Simulation summary

## orthorhombic Ga3AlN2As2 (Cmm2)
DFT-PBEsol results
cell length a: 7.116 Å
b lattice parameter: 7.185 Å
cell length c: 5.074 Å

## LaYAl2O6 (R32), Sr substituting for Y, 1 in 4
DFT-PBE results
cell length a: 5.376 Å
cell length c: 13.03 Å
average nearest-neighbor distance at the 3-coordinate dopant site: 2.483 Å
relative change in mean atomic volume: 0.746 %

## CdHgSSe (R3m), Al substituting for Hg, under -3% of biaxial strain in the (0001) plane (on the ordered crystal's own axes), 1 in 7
DFT-PBEsol results
cell length a: 4.110 Å
cell length c: 21.18 Å
average nearest-neighbor distance at the 4-coordinate dopant site: 2.314 Å
relative change in mean atomic volume: -0.601 %

## monoclinic SiGe (P2_1), Ga substitutional on Si (site 7 of 8), 1 out of 16
DFT (r2SCAN) results
cell length a: 11.10 Å
b lattice parameter: 5.560 Å
cell length c: 11.12 Å
average nearest-neighbor distance at the 4-coordinate dopant site: 2.416 Å
relative change in mean atomic volume: 0.439 %

## tetragonal LaRu2Si2 (lanthanum ruthenium silicide) (I4/mmm)
DFT-PBE results
cell length a: 4.243 Å
cell length c: 9.998 Å
crystal density: 7.330 g/cm3
mean nearest-neighbour (NN) spacing: 2.573 Å
smallest interatomic separation: 2.397 Å
expt.: a = 4.22, c = 9.951 Å (diffraction)

## cubic perovskite RbMnF3, Cu substitutional on Mn, 1 out of 8
DFT (LDA) results
cell length a: 4.117 Å
average nearest-neighbor distance at the 6-coordinate dopant site: 2.109 Å
relative change in mean atomic volume: -1.519 %

## SnSiGe2 (Pm), Sb substituting for Ge (site 2 of 6), 1 in 12
DFT-PBE results
cell length a: 7.282 Å
b lattice parameter: 4.212 Å
cell length c: 10.34 Å
average nearest-neighbor distance at the 4-coordinate dopant site: 2.762 Å
relative change in mean atomic volume: 2.673 %

## NaSn5 (P-421m), Sb substituting for Sn (9-fold site), 1 in 20
DFT (r2SCAN) results
cell length a: 6.376 Å
cell length c: 8.866 Å
average nearest-neighbor distance at the 9-coordinate dopant site: 3.388 Å
relative change in mean atomic volume: -0.043 %

## W2SSe3 (P3m1), Br substituting for Se (site 1 of 3), 1 in 12
PBE+D3(BJ) results
cell length a: 3.238 Å

## monoclinic HfSnS2Se2 (Pm)
PBE+D3(BJ) results
cell length a: 5.967 Å
b lattice parameter: 3.675 Å
cell length c: 6.538 Å
crystal density: 6.015 g/cm3
mean nearest-neighbour (NN) spacing: 2.583 Å
lattice parameter β (conventional cell): 91.07 deg

## InGaSSe (P63mc)
r²SCAN+D3(BJ) results
cell length a: 3.804 Å
cell length c: 16.25 Å
crystal density: 4.822 g/cm3
mean nearest-neighbour (NN) spacing: 2.490 Å
mean spacing of neighbouring layers: 8.123 Å

## cubic PbGe (lead germanide) (F-43m)
DFT-PBE results
cell length a: 6.429 Å
crystal density: 6.995 g/cm3
mean nearest-neighbour (NN) spacing: 2.784 Å
smallest interatomic separation: 2.784 Å